DFT results

With PBE, we obtain for Au1 Cs1 O1 (Cmcm) a cell volume per atom of 32.9 Å³/atom. In experiments on Au1 Cs1 O1 (I4/mmm), the volume is 26.54 Å³/atom (diffraction).
Calculations on Mo4 S4 Se3 Te1 (Pm) with GW (G0W0@PBEsol) yield a theoretical E_gap of 1.07 eV.
With MS2, we obtain for ZrTaGe2Si2 (P2) (2 + 2 superlattice) (remark: doubtful: it includes the strain energy of another functional's geometry) a formation energy from the elements of -0.40 eV per atom.
Calculations on MnFe2Co (Pmmm) with SevenNet-0 (machine-learned potential) yield a cell volume per atom of 11.5 Å³/atom.
With CHGNet 0.3.0 (machine-learned potential), we obtain for Al3 In1 P4 (Amm2) a cell volume per atom of 21.9 Å³/atom.
With SevenNet-l3i5 (machine-learned potential), we obtain for Co2 Ge1 Ni2 Si3 (Pm) (1/1 superlattice) a cell volume per atom of 12.3 Å³/atom.
Calculations on a nanosheet of niobium disulfide (parallel bilayer, S-on-S stacking) with LDA yield a workfunction of 6.35 eV.
With WC, we obtain for PbZrO3 (P4mm) a hole effective mass (harmonic mean over directions) of 0.563 m_0.
With rev-vdW-DF2, we obtain for ThSiTe (I4/mmm) a theoretical E_gap of 0.00 eV.
With PET-OMat-S (machine-learned potential), we obtain for S1 Se1 Zn2 (P-4m2) a formation energy from the elements of -0.76 eV per atom.
With WC, we obtain for C1 Ge1 Nb1 Sn1 (P3m1) a theoretical E_gap of 0.00 eV.
With WC, we obtain for Ag1 Cu1 In2 Se4 (I-4) a theoretical E_gap of 0.00 eV. As measured, Ag1 Cu1 In2 Se4 (alloy, I-42d) has a band gap of 1.09 eV (film, 300 K, optical transmission).